formula	symmetry	case	theory	remark	result	lab value
MoW2GeSi5	Fmm2	-	PET-MAD-S 1.6 (machine-learned potential)	-	lowest optical phonon frequency at Γ (imaginary shown as negative) 143.8 cm⁻¹	-
ordered ZrS0.5Se1.5	Cm	two-dimensional structure, 3-layer stack	r2SCAN+D3(BJ)	-	mean nearest-neighbour distance 2.625 Å; out-of-plane distance between the outermost atoms 15.45 Å; average layer spacing d_avg 6.133 Å	-
NbLuS6	Pm	-	SevenNet-l3i5+D3(BJ) (machine-learned potential)	without LO-TO splitting	ω_max(Γ) 515 cm⁻¹	-
B1 CdO	-	-	MACE-MPA-0 (machine-learned potential)	-	volume 13.6 Å^3/atom	volume 12.94 Å³/atom (diffraction)
ZnCdSiS4	Imma	-	GGA-PBE	-	volume 19.9 Å^3/atom	-
Rh2P	Fm-3m	(111) surface, 19.0 Å film	GGA-PBEsol	-	work function 4.74 eV	-
ordered Sn1.5Ge0.5HfN4	Pm	-	GLLB-SC	-	calculated bandgap 1.97 eV	-
ordered Na0.5Li0.5I3O8	P-4	neutral O vacancy (VO) (site 2 of 4), 24-atom supercell, referenced to the pure elements	GGA-PBEsol	doubtful: it includes the strain energy of another functional's geometry	E_form 1.65 eV	-
Bi2Sb2STe5	Cm	neutral Sb interstitial, 30-atom cell, from the pure elements	r2SCAN+D3(BJ)	doubtful: it includes the strain energy of another functional's geometry	E_form 2.10 eV	-
ordered Mg0.5Cd0.25Zn0.25O (11-20)	R-3m	4.6 Å thick film	SevenNet-0 (machine-learned potential)	-	γ_surf 1.68 J/m2	-
TaNb2N3	Cm	(010) surface, 7.3 Å film	GGA-PBEsol	-	mean nearest-neighbour distance 2.127 Å; film thickness measured between the outermost atomic centers 5.709 Å; shortest interatomic distance 2.027 Å	-
ordered Sn0.5Ge0.25Si0.25O2	Imm2	-	DFT-LDA	-	hole effective mass (harmonic mean over directions) 1.396 mₑ	-
ordered In0.5Ga1.5O3	R3	-	GW (G0W0@PBE)	-	calculated bandgap 3.31 eV	In0.5Ga1.5O3 (alloy, monoclinic beta-Ga2O3 type (dominant), C2/m): band gap 4.55 eV (film)
InGa3Se4	Cm	sheet, 1 layer	r2SCAN+D3(BJ)	-	cleavage energy E_cl 0.25 J/m2	-
MgGeTi2O6	R3	-	GGA-PBE	-	K_0 143 GPa	-
ThOSe	P4/nmm	neutral O vacancy, 24-atom cell	PBE0	doubtful	calculated maximum gap around the Fermi energy 1.697 eV	undoped ThOSe (P4/nmm): band gap 1.65 eV (single crystal, single-crystal optical absorption)
CrTiB4	P6/mmm	C substituting for B (CB), 25% C doping	TPSS	-	DOS within ~0.4 eV of E_F 0.350 states/eV per atom; near-E_F spin polarization 49.81 %; M_tot per cell 2.891 μB; maximum site-projected spin moment 2.550 μB	-
TaNbP2	Imm2	(010) surface, 6.7 Å film	GGA-PBE	-	work function 4.75 eV	-
SnMn3 (0001)	P63/mmc	6.4 Å thick film	GGA-PBEsol	-	work function 4.57 eV	-
ordered Mo0.5W0.5S2	-	two-dimensional structure	HSE	doubtful: it includes the strain energy of another functional's geometry	mixing enthalpy ΔH_mix with respect to MoS2 and WS2 in the same 2D structure -2.203 meV atom⁻¹	-
ordered Mg0.5Zn0.5O	P3m1	N substituting for O (NO) (next to 3 Mg and 1 Zn), doped with 5.56% nitrogen and biaxially strained by +0.8% in the (0001) plane	PBE+D3	-	M_tot per cell 1 μB; maximum site-projected spin moment 0.634 μB	-
GaAl2Li3O6 (010)	C2/m	8.5 Å thick film	r²SCAN	-	γ_surf 2.17 J/m2	-
ε-In2S3 (10-11)	-	5.5 Å thick film	HSE06@PBE	-	conduction band minimum below the vacuum level 4.51 eV	-
InGaP2	P3m1	(11-20) surface, 6.0 Å film	HSE06@PBE	-	ionization energy 5.95 eV	-
MoCrN2 (10-10)	P63/mmc	9.6 Å thick film	GGA-PBE	doubtful	mean nearest-neighbour distance 2.037 Å; film thickness measured between the outermost atomic centers 8.624 Å; shortest interatomic distance 1.950 Å	-
wurtzite BP	P63mc	Ge substituting for P (GeP), 1 in every 18 substituted	GGA-PBE	doubtful: it includes the strain energy of another functional's geometry	energy of substitution 2.08 eV	-
GaCuSSe	Cc	neutral S on the Se site (SSe), biaxial ε_∥ = +0.75% on (001) ≡ {001}_tet, 32 atoms/cell	HSE03	-	calculated maximum gap around the Fermi energy 1.308 eV; calculated occupied-unoccupied gap 1.308 eV	undoped GaCuSSe (I-42d): optical gap 1.92 eV (absorption)
CuAlSc2	P4/mmm	-	PW91	-	calculated bandgap 0.00 eV	-
FeMnB2	-	(100)-oriented film, around 7 Å in thickness, indices relative to the ordered structure's axes, outermost Fe exchanged for Os	GGA-PBEsol	-	work function 5.08 eV	-
TiPbO3	R3m	-	GGA-PBE	-	a-axis length 5.640 Å; D_calc 7.783 g/cm3; mean nearest-neighbour distance 1.997 Å; Pb–neighbour distance averaged over the 12 closest atoms 2.859 Å	TiPbO3 (P4mm): density 7.9 g/cm³ (single crystal)
cristobalite-type GeO2	P41212	N substituting for O (NO), 1 in every 16 substituted	HSE06@PBE	-	calculated occupied-unoccupied gap 3.193 eV; M_tot per cell 1 μB; maximum site-projected spin moment 0.308 μB	-
MgSi (010)	P-1	11.5 Å thick film	GGA-PBEsol	-	mean nearest-neighbour distance 2.566 Å; film thickness measured between the outermost atomic centers 10.74 Å; shortest interatomic distance 2.396 Å	-